Simulation summary

Q: What does PET-MAD-S 1.6+D3(BJ) (machine-learned potential) give for C5P4 in R3c?
A: The V/N is 23 Å³/atom.

Task: estimate the MACE-MPA-0 (machine-learned potential) result for V3PdN in Pm-3m.
Answer: V/N 12 Å³/atom

Task: estimate the HSE06+D3(BJ) result for GeBi6Te10 in R-3m (-1.2% biaxial strain in the (0001) plane).
Answer: theoretical band gap 1.1 eV

Q: What does rev-vdW-DF2 give for molybdenum trioxide-II (+1.5% shear strain between [100] and [010]) (remark: doubtful)?
A: The hole eff. mass (directional harmonic avg.) is 1.742 m0.

Task: estimate the PET-MAD-S 1.6 (machine-learned potential) result for niobium monosulfide in P-6m2 (-2% biaxial strain in the (10-10) plane).
Answer: V/N 15 Å³/atom
In the lab, unstrained NbS (P-6m2) shows a volume of 15.55 Å³/atom (diffraction).

Q: What does DFT-PBEsol give for Sn2GePb in I-42d (+0.75% uniaxial strain along [001])?
A: The DOS within ~0.2 eV of EF is 0.110 states/eV per atom, the strain energy per atom is 0.196 meV atom⁻¹ and the σ (uniaxial, tension positive) is 0.287 GPa.

Q: What does hybrid DFT (HSE06) give for Y4IrNi3 in I4/mmm?
A: The DOS within ~0.4 eV of EF is 0.492 states/eV per atom.

Task: estimate the GFN1-xTB (tight binding) result for MoSnPt3Se10 in P3m1.
Answer: V/N 19 Å³/atom

Task: estimate the DFT-PBEsol result for CuInSn in F-43m (-1% uniaxial strain along [100]).
Answer: DOS within ~0.2 eV of EF 0.361 states/eV per atom, average Fermi velocity 11.67 10⁵ m/s, strain energy per atom 0.364 meV atom⁻¹ and σ (uniaxial, tension positive) -0.503 GPa

Q: What does DFT (LDA) give for LiVPO5 in Aem2 (remark: doubtful: it includes the strain energy of another functional's geometry)?
A: The formation energy is -2.6 eV per atom.

Q: What does PET-MAD-S 1.6 (machine-learned potential) give for Ag2Pt2Ga in Immm?
A: The V/N is 18 Å³/atom.

Q: What does optB86b-vdW give for In7GaSe5S3 in P3m1 (at 3 GPa)?
A: The theoretical band gap is 0.4 eV.

Q: What does DFT (LDA) give for sulfur in C2/c (+1.5% shear strain between [010] and [001]) (remark: doubtful)?
A: The electron effective mass m* is 0.30 m0.

Task: estimate the hybrid DFT (HSE06) result for Ca2LaNaSe4 in Cmmm (on the lattice of Ca2LaAgSe4).
Answer: theoretical band gap 2.8 eV

Task: estimate the DD-PBE0 result for CTe2 in Pbcn (+2.4% biaxial strain in the (001) plane, other dimensions held).
Answer: theoretical lowest direct band-gap energy E_dir 2.128 eV

Task: estimate the hybrid DFT (HSE06) result for Rb3NaAu2As2 in Pm.
Answer: theoretical lowest direct band-gap energy E_dir 1.452 eV